First-principles data

crystal & symmetry & case & theory & remark & result & expt. \\
\hline
GeSeTe & - & 2D slab & rev-vdW-DF2 & - & density of electronic states g(E) within roughly 0.2 eV on either side of the Fermi level 0.874 states/eV per atom & - \\
Sr3Cu2Fe2O5S2 & I4/mmm & -1% biaxial strain in the (001) plane & SevenNet-l3i5 (machine-learned potential) & - & strain energy per atom 1.767 meV/atom; ⟨σ$_∥$⟩ (tension positive) -1.913 GPa & - \\
monoclinic Co$_3$Ag$_4$Cu & P2/m & - & PBEsol+DMFT & - & theoretical electronic band gap 0.00 eV & - \\
orthorhombic TiTaNiSi$_3$ & Amm2 & - & PBEsol & - & mean atomic volume 13.8 Å^3/atom & - \\
tetragonal CoNi$_2$Hg & P4/mmm & - & LDA & - & density of electronic states g(E) within roughly 0.2 eV on either side of the Fermi level 1.082 states/eV per atom; mean Fermi speed 2.507 10⁵ m/s; spin polarisation near the Fermi level -65.21 %; max. atomic spin moment m$_s$ 1.726 Bohr magnetons & - \\
orthorhombic In$_3$BAs$_4$ & Amm2 & - & MACE-MPA-0 (machine-learned potential) & - & formation energy per atom 0.03 eV/atom & - \\
orthorhombic SrZn$_2$O$_3$ & Immm & - & r2SCAN & - & transverse wave speed c$_T$ in a polycrystalline solid 3.181 km s⁻¹; θ$_D$ from the mean sound velocity 458.4 K & - \\
tetragonal MnFe$_5$Al$_6$ & P4/mmm & [110], [001] shear strain component = +3.38% & PBEsol+SOC & doubtful & theoretical electronic band gap 0.00 eV & - \\
cubic scandium dodecaboride & - & - & LDA+SOC & - & density of electronic states g(E) within roughly 0.4 eV on either side of the Fermi level 0.081 states/eV per atom & - \\
tetragonal ordered Ba$_{0.5}$Sr$_{0.5}$Se$_{0.75}$Te$_{0.25}$ & I4/mmm & under 2 GPa & r2SCAN & - & electron effective mass 0.38 m_0 & - \\
hexagonal MoCo$_3$B$_2$ & P6/mmm & - & PET-OMat-S (machine-learned potential) & - & mean atomic volume 9.7 Å^3/atom & - \\
tetragonal CeSc$_2$In$_3$ & P4/mmm & - & PET-OMat-S (machine-learned potential) & - & Voigt–Reuss–Hill shear modulus 31.24 GPa; Hill-averaged Young's modulus 79.64 GPa; elastic constant C$_{11}$ 76.46 GPa; elastic constant C$_{12}$ 39.35 GPa; elastic constant C$_{13}$ 55.10 GPa; elastic constant C$_{33}$ 88.33 GPa & - \\
ZnHg3STe3 & Pmm2 & - & PBEsol & - & Voigt–Reuss–Hill shear modulus 16.31 GPa; Hill-averaged Young's modulus 43.82 GPa; Poisson's ratio (Voigt–Reuss–Hill average) 0.343; aggregate compressional wave velocity V$_P$ 3.031 km s⁻¹; transverse wave speed c$_T$ in a polycrystalline solid 1.481 km s⁻¹; θ$_D$ from the mean sound velocity 159.1 K & - \\
monoclinic C$_6$N$_6$S$_3$ & P2$_1$/m & - & rVV10 & - & ρ 1.728 g/cm3; avg. NN distance r$_{NN}$ 1.364 Å; unit-cell parameter a 7.690 Å; lattice parameter b 6.032 Å; unit-cell edge length c 10.46 Å; β angle of the conventional unit cell 92.03 deg & - \\
monoclinic Sn$_3$Cd$_4$SeTe$_6$ & C2/m & - & PBEsol & - & density of electronic states g(E) within roughly 0.4 eV on either side of the Fermi level 0.204 states/eV per atom & - \\
tetragonal Nb$_2$CoCu & I4/mmm & under uniaxial strain of +3% in the [110] direction & r2SCAN & - & mean atomic volume 14.6 Å^3/atom & - \\
cubic Sr$_6$TaS$_8$ & Fm$\bar{3}$m & - & SevenNet-0 (machine-learned potential) & - & Voigt–Reuss–Hill shear modulus 22.84 GPa; Hill-averaged Young's modulus 58.83 GPa; elastic constant C$_{11}$ 91.29 GPa; elastic constant C$_{12}$ 23.79 GPa; elastic constant C$_{44}$ 17.50 GPa; Poisson's ratio (Voigt–Reuss–Hill average) 0.288 & - \\
rhombohedral Ca$_4$Ag$_3$Ge & R$\bar{3}$m & under uniaxial strain of +0.8% in the [11$\bar{2}$0] direction & r2SCAN & - & unit-cell edge length c 25.60 Å; ρ 4.674 g/cm3; avg. NN distance r$_{NN}$ 3.122 Å; smallest first-neighbour distance of germanium 3.124 Å; first-shell Ge bond distance (max.) 3.155 Å; ⟨ε$_⊥$⟩ -0.202 % & - \\
triclinic C$_6$H$_{16}$CoN$_{10}$O$_8$ & P$\bar{1}$ & biaxially strained by +3.6% in the (001) plane, cell otherwise fixed & r2SCAN+D3(BJ) & - & net spin moment 0.07 μB per atom & - \\
rhombohedral Na$_2$CuSnCl$_6$ & R3 & under 1 GPa & r2SCAN & - & mean atomic volume 23.1 Å^3/atom & - \\
orthorhombic ordered Hf$_{0.25}$Ti$_{0.75}$Ge & Pmmm & [100], [010] shear strain component = +3.38% & r2SCAN & - & density of electronic states g(E) within roughly 0.2 eV on either side of the Fermi level 0.432 states/eV per atom; strain energy per atom 1.659 meV/atom; shearing stress (τ) 1.005 GPa & - \\
orthorhombic HfCoGe & Pnma & (001)-plane biaxial strain: -2.4% & r2SCAN & - & ⟨σ$_∥$⟩ (tension positive) -7.073 GPa & - \\
Hf4GaGeC2 & P-6m2 & - & LDA & - & mean atomic volume 15.4 Å^3/atom & - \\
monoclinic InGa$_2$S$_3$ & C2/m & - & PET-OMAD-S+D3(BJ) (machine-learned potential) & without LO-TO splitting & highest phonon wavenumber at q = 0 (without LO–TO splitting) 358 cm-1 & - \\
hexagonal ordered SnSe$_{1.5}$Te$_{0.5}$ & P$\bar{6}$m2 & - & r2SCAN+rVV10 & - & density of electronic states g(E) within roughly 0.4 eV on either side of the Fermi level 0.422 states/eV per atom & - \\
triclinic NaAgI$_6$ & P$\bar{1}$ & (001)-plane biaxial strain: +0.75% & MS-PBEl & - & electron effective mass 1.21 m_0 & - \\
orthorhombic CaHfN$_2$ & Imma & C2/m-type ordering & HSE06 & doubtful: it includes the strain energy of another functional's geometry & energy relative to the ordered R$\bar{3}$m structure 184.9 meV/atom & - \\
orthorhombic Hf$_3$Ir$_4$Si$_4$ & Immm & - & r2SCAN & - & mean atomic volume 15.6 Å^3/atom & - \\
monoclinic C$_8$H$_8$Br$_4$ & P2$_1$/c & (001)-plane biaxial strain: +1.5% & TPSSh & - & theoretical electronic band gap 4.31 eV & - \\
monoclinic RhSeSO$_8$ & Cm & under 8 GPa & rev-vdW-DF2 & - & net spin moment 0.09 μB per atom & - \\
tetragonal Ta$_4$CoP & P4/mcc & - & optB88-vdW & - & theoretical electronic band gap 0.00 eV & - \\
cubic Rb$_2$SiH$_6$ & Fm$\bar{3}$m & (111)-plane biaxial strain: -2% & HSE06 & - & unit-cell parameter a 8.079 Å; ρ 2.585 g/cm3; avg. NN distance r$_{NN}$ 1.882 Å; smallest first-neighbour distance of rubidium 2.857 Å; first-shell Rb bond distance (max.) 2.930 Å; ε$_⊥$ (normal to the (111) plane) 1.413 % & unstrained Rb2SiH6 (Fm-3m): a = 8.157 Å (powder X-ray diffraction) \\